Computed values

Crystal  Space group  Theory  Theoretical least direct gap with spin-orbit coupling [eV]  experiment
raspite-type lead tungsten oxide  -  r²SCAN  3.00  optical gap 3.75 eV (6 K, exciton band from reflectance with Kramers-Kronig analysis)
Ta9O21(PO4)  I-4  r²SCAN  3.40  -
monoclinic Cs2Ba3Cu2Sb2S10  C2/m  r2SCAN+rVV10  1.63  -
rhombohedral AgScTe2  R3m  r2SCAN+rVV10  0.92  -
orthorhombic Mg2PaNpO8  Cmmm  r²SCAN  0.53  -
monoclinic C14H12Cl3N5Os  C2/c  r2SCAN+rVV10  1.92  -
CsPbPSe4  P21/m  r2SCAN+rVV10  1.78  CsPbPSe4 (orthorhombic, Pnma): band gap 2.08 eV
tetragonal Rb3TlF6  I4/mmm  r²SCAN  4.60  -
Bi2SnS4  Pnma  r2SCAN+rVV10  0.51  -
orthorhombic Ra2ThO4  Pbam  r²SCAN  3.19  -
rhombohedral Ba4PoO6  R-3c  r²SCAN  2.24  -
rhombohedral NaLi6SbO6  R-3m  r²SCAN  3.68  -
TlIrH2Cl8  P-1  r2SCAN+rVV10  1.16  -
monoclinic CsRbSiTe2S  C2/m  r2SCAN+rVV10  2.15  -
monoclinic TlGeICl2  Cm  r2SCAN+rVV10  0.79  -
trigonal ScTiSbO6  P-31c  r²SCAN  3.33  -
monoclinic Tl5BrF4  C2/m  r2SCAN+rVV10  2.06  -
orthorhombic Cs5SbO4F2  Amm2  r2SCAN+rVV10  3.54  -
monoclinic BiGaAl2Se6  C2/c  r2SCAN+rVV10  1.59  -
orthorhombic KBi2CuS4  Cmc21  r²SCAN  0.30  -
rhombohedral TlYIn2O6  R3  r²SCAN  1.92  -
monoclinic KLiAgI3  P21/m  r2SCAN+rVV10  2.98  -
orthorhombic Pb2OICl  Cmme  r2SCAN+rVV10  2.37  -
MgTa2S4  Imm2  r²SCAN  0.46  -
monoclinic Tl2Pb3Br8  C2/m  r2SCAN+rVV10  2.60  -
orthorhombic ordered Rb0.5K0.25Na0.25Pb  Cmcm  r²SCAN  0.70  -
monoclinic La2WO6  P21/c  r²SCAN  3.58  -
monoclinic ordered K0.5Na1.5TlI3  C2/m  r2SCAN+rVV10  3.07  -
monoclinic RbSbS3  P21  r2SCAN+rVV10  1.92  -
orthorhombic K3ScSb2  Ibam  r2SCAN+rVV10  1.30  -
orthorhombic Sr6I7Br5  Amm2  r2SCAN+rVV10  4.22  -
triclinic Cs4PtP2S8  P-1  r2SCAN+rVV10  2.40  -